formula & system & observed & functional & volume [Å³/atom] \\
\hline
CaCl2-type GeO$_2$ & under an applied pressure of 4.5 GPa & GeO2 (P42/mnm) at ambient pressure: volume 9.21 Å³/atom (diffraction) & LDA & 9 \\